Simulation summary

When YKF<sub>4</sub> (R-3m, #166) (+1.5% shear strain between [0001] and [1-100]) is calculated with SevenNet-0 (machine-learned potential) (remark: without LO-TO splitting), the highest phonon wavenumber at q = 0 (without LO–TO splitting) is 427 cm⁻¹.

We ran r²SCAN+D3(BJ)-ATM on MgZnO2 (R3m) (remark: without LO-TO splitting) and found that its highest phonon wavenumber at q = 0 (without LO–TO splitting) is 561 cm⁻¹.

When L12 InAg<sub>3</sub> (Pm-3m, #221) is calculated with r²SCAN, the mean carrier speed at the Fermi energy is 12.65 10⁵ m/s, the arithmetic mean of the Voigt and Reuss shear moduli is 23.20 GPa, the polycrystalline Young's modulus (Hill) is 64.22 GPa, the C<sub>11</sub> is 105.1 GPa, the C<sub>12</sub> is 85.73 GPa and the C<sub>44</sub> is 41.10 GPa. In experiments on InAg3 (alloy, P63/mmc), the Young's modulus is 82.3 GPa (303 K, nanoindentation).

We ran PET-OMat-S (machine-learned potential) on AlAuS<sub>2</sub> (R3m, #160) and found that its arithmetic mean of the Voigt and Reuss shear moduli is 7.52 GPa, its polycrystalline Young's modulus (Hill) is 21.01 GPa, its C<sub>11</sub> is 108.7 GPa, its C<sub>12</sub> is 98.01 GPa, its C<sub>13</sub> is 5.41 GPa and its C<sub>33</sub> is 19.64 GPa.

When NbKCl<sub>6</sub> (I-4m2, #119) is calculated with MS2, the calculated bandgap is 2.34 eV.

When SrInVO4 (Pnma) is calculated with r²SCAN, the magnetic moment per atom is 0.29 μB/atom.

We ran r²SCAN on an isolated sheet of BiSbTe<sub>3</sub> and found that its calculated bandgap is 0.98 eV.

We ran PBEsol on 19H-SiC (P3m1) (+4.5% uniaxial strain along [0001], other dimensions held) and found that its avg. NN distance r<sub>NN</sub> is 1.901 Å, its shortest C–X distance (X in the first shell) is 1.900 Å and its maximum first-shell bond length around carbon is 1.965 Å.